Calculated properties

AlCoIrTa (R3m) by PBEsol -> shear modulus (Hill average) 68.32 GPa, Young's modulus (Hill average) 187.1 GPa, elastic constant C11 367.7 GPa, elastic constant C12 187.7 GPa, elastic constant C13 156.6 GPa, elastic constant C33 405.6 GPa
N5Nb4V (Amm2) by r2SCAN -> density of states within about 0.2 eV of the Fermi level 0.111 states/eV per atom
ordered Mg0.4Cd0.2Zn0.4Te (Imm2) by PBEsol (remark: without LO-TO splitting) -> top optical phonon 292 cm⁻¹
SbAsN2O2 (P1) by mBEEF -> volume 18 Å³ per atom
InO4Ta (Cmmm), +4.5% biaxial strain in the (001) plane, other dimensions held by optB88-vdW -> computed band gap 2.1 eV
Ag2AuLa2Zn (Cm) by rMS-RPBEl -> density of states within about 0.4 eV of the Fermi level 0.711 states/eV per atom
Bi2MgO6 (P42/mnm), +1% biaxial strain in the (001) plane, other dimensions held by r2SCAN -> energy relative to the unstrained cell 2.254 meV/atom, mean in-plane stress, positive in tension 2.745 GPa
irarsite (AsIrS) (P213) by HSE06 -> computed band gap 2.6 eV
beta-GaS, -1.5% uniaxial strain along [0001] by PBEsol on HSE06 bands+SOC -> electron mobility at 300 K (mean over directions) 51.87 cm²/(V s), electron mobility at 300 K (along the stress) 37.54 cm²/(V s), electron mobility at 300 K (across the stress, on average) 59.04 cm²/(V s), hole mobility at 300 K (mean over directions) 84.14 cm²/(V s), hole mobility at 300 K (along the stress) 193.9 cm²/(V s), hole mobility at 300 K (across the stress, on average) 29.25 cm²/(V s) [observed: unstrained GaS (P63/mmc): electron mobility 12 cm²/(V s) (Hall mobility), hole mobility 80 cm²/(V s) (295 K)]
Ca2InPd (P4/mmm) by LAK (remark: doubtful: it includes the strain energy of another functional's geometry) -> energy of formation -0.6 eV per atom
Ag2Te (Cmcm) by GW (G0W0 from r2SCAN) -> computed smallest direct gap 0.969 eV
fluorite-type PtAl2 (Fm-3m), +2.4% uniaxial strain along [111] by MS1 -> computed band gap 0.0 eV [observed: unstrained PtAl2 (Fm-3m): band gap 0 eV (a metal, no gap)]
Hf3Se8Sn (P2) by PBEsol+D3(BJ)-ATM -> volume 24 Å³ per atom
CsInS2 (C2/c), on the lattice of CsGaS2 by PBEsol (remark: without LO-TO splitting) -> top optical phonon 354 cm⁻¹
Ag2KO4V (I-42m), at 2.5 GPa by MS0 -> volume 15 Å³ per atom
CdCu2SSe3Sn (Cm), +1% uniaxial strain along [010] by MACE-MPA-0 (machine-learned potential) -> volume 24 Å³ per atom
TeS (P63mc) by PBEsol (remark: doubtful) -> lattice constant c 9.241 Å
orthorhombic LaO4Ta, +2% uniaxial strain along [010], other dimensions held by PBEsol -> energy relative to the unstrained cell 2.239 meV/atom, uniaxial stress, positive in tension 2.584 GPa
Cs2GeHgSe4 (I-42m), -3.6% uniaxial strain along [110] by PBEsol (remark: without LO-TO splitting) -> top optical phonon 264 cm⁻¹
Al2LaPt5 (I4/mmm) by PBEsol+SOC -> density of states within about 0.2 eV of the Fermi level 0.298 states/eV per atom
FeSbV (P63/mmc) by HSE12 (remark: doubtful) -> volume 18 Å³ per atom
GeP (R3m), on the lattice of SiP by LDA -> density of states within about 0.2 eV of the Fermi level 0.052 states/eV per atom
BeTe4Zn3 (I-42m), -1% biaxial strain in the (001) plane by WC -> volume 26 Å³ per atom
AgTi (Pmma) by r2SCAN (remark: without LO-TO splitting) -> top optical phonon 222 cm⁻¹
LuAgSeTe (R-3m) by PBE0+SOC -> volume 27 Å³ per atom
AlCNZr3 (P-3m1) by PET-OMAD-S (machine-learned potential) -> bulk modulus 143 GPa
Ti2CuGe (P4/mmm), +0.5% biaxial strain in the (001) plane by HSEsol -> lowest optical phonon at the zone centre (negative if imaginary) 125.5 cm⁻¹
Al6GaSb7 (R3m) by r2SCAN -> mean electron mass 0.11 electron masses
delafossite CuInO2 (R-3m) by PBEsol -> volume 14 Å³ per atom [observed: volume 13.60 Å³/atom (diffraction)]
ordered Ba2Sb0.75P0.25 (Amm2) by PET-MAD-S 1.6 (machine-learned potential) (remark: doubtful: the cell and its end members may not have kept one structure) -> energy of mixing from Ba2Sb and Ba2P in the I4/mmm structure 14.32 meV/atom
BaCu2P2 (I4/mmm) by rSCAN (remark: doubtful: it includes the strain energy of another functional's geometry) -> energy of formation -0.6 eV per atom
Cs2Sr2BiAs (P4mm) by PBEsol -> bulk modulus 16 GPa